Simulation summary

When VAg3S2Se2 in Cmm2 (keeping the Na3VS2Se2 lattice) is calculated with RS-DDH, the calculated smallest direct gap is 2.799 eV. We ran optB88-vdW on Cd5La in P6/mmm (keeping the LaAg5 lattice) and found that its density of states within about 0.2 eV of the Fermi level is 0.412 states/eV per atom. When ordered K0.25Rb0.75SrBi in I4mm (biaxially strained by +1.2% in the (001) plane) is calculated with DFT (PBEsol), the lowest optical phonon at the zone centre (negative if imaginary) is 21.69 cm⁻¹. We ran BEEF-vdW on AuCsS2 in P4/mbm (remark: without LO-TO splitting) and found that its highest zone-center phonon frequency is 303 cm-1. When AlLaPAs in Cc (keeping the InAlPAs lattice) is calculated with r2SCAN50, the calculated band gap is 2.99 eV. We ran rigid-ion Morse (force field) on Mg2GeO4 in Fddd (remark: without LO-TO splitting) and found that its highest zone-center phonon frequency is 931 cm-1. As measured, Mg2GeO4 (Fd-3m) has a highest zone-centre phonon of 777 cm⁻¹ (powder, Raman). When Pt3Mn2 in I4/mmm is calculated with DFT (r2SCAN) (remark: not the ground state), the lowest optical phonon at the zone centre (negative if imaginary) is 68.96 cm⁻¹. We ran WC on Zr4N3 in I4/mmm and found that its density of states within about 0.2 eV of the Fermi level is 0.502 states/eV per atom. We ran DFT (r2SCAN) on Bi4InTl3Ba4 in Cm and found that its formation energy is -0.75 eV/atom. We ran DFT (r2SCAN) on Ru4V7Nb in Cm and found that its formation energy is -0.33 eV/atom. When In2C3N6 in C2/m is calculated with B3LYP, the calculated smallest direct gap is 3.226 eV. We ran hybrid DFT (HSE06) on MgTiRuIr in F-43m (-2% biaxial strain in the (111) plane) and found that its lowest optical phonon at the zone centre (negative if imaginary) is 179.6 cm⁻¹. We ran hybrid DFT (HSE06) on CGe2Si5 in I-42m (under +2.25% shear between [110] and [001]) (remark: without LO-TO splitting) and found that its highest zone-center phonon frequency is 698 cm-1. We ran DFT (r2SCAN) on YCuSnSe2S in Cc and found that its static dielectric constant is 20.7. When SnInPd6 in Fm-3m is calculated with DFT (r2SCAN), the density is 11.32 g/cm³, the mean distance to the nearest neighbour is 2.828 Å, the lattice constant a is 7.999 Å and the mean distance from the Pd site to its 12 nearest neighbours is 2.828 Å. We ran rVV10 on As4Se3SBr4 in Cm and found that its bulk modulus is 26 GPa. When ordered Cs0.25Rb0.25Li0.5I in Imm2 (biaxially strained by +2% in the (100) plane) is calculated with rSCAN, the energy relative to the unstrained cell is 2.261 meV/atom and the mean in-plane stress, positive in tension is 0.434 GPa. We ran DFT (PBEsol) on AlZrSe in P4/nmm and found that its density of states within about 0.2 eV of the Fermi level is 0.488 states/eV per atom, its elastic constant C11 is 132.6 GPa, its elastic constant C12 is 141.8 GPa, its elastic constant C13 is 65.60 GPa, its elastic constant C33 is 162.9 GPa and its elastic constant C44 is 59.21 GPa. We ran DFT (LDA) on GeAsSe in Pnna (biaxially strained by -3% in the (001) plane) and found that its calculated band gap is 1.71 eV. When MgZn3Te3Se in Amm2 is calculated with DFT (PBEsol) (remark: doubtful), the mean electronic relative permittivity is 8.150 and the long-wavelength refractive index (mean over directions) is 2.855. When CaAu2AgZn2 in P-3m1 (-2% biaxial strain in the (0001) plane) is calculated with DFT (PBEsol), the volume is 18.3 Å³/atom. When Mg3BeTeS3 in Cm is calculated with DFT (PBEsol), the shear modulus (Hill average) is 20.39 GPa, the Young's modulus (Hill average) is 54.45 GPa, the highest zone-centre vibration of the computed cell is 475.7 cm⁻¹, the energy of mixing from BeMg3Te4 and BeMg3S4 in the Cm structure is 70.85 meV/atom, the Poisson's ratio (Hill average) is 0.335 and the longitudinal speed of sound in a polycrystal is 5.401 km/s. When CdSn2Se2Te in P3m1 (+3% biaxial strain in the (0001) plane) is calculated with HISS+SOC, the calculated band gap is 0.52 eV. We ran r2SCAN+D3(BJ)-ATM on B2 RuV (biaxially strained by +2% in the (110) plane) and found that its volume is 13.5 Å³/atom. In experiments on unstrained RuV (Pm-3m), the volume is 13.37 Å³/atom (diffraction).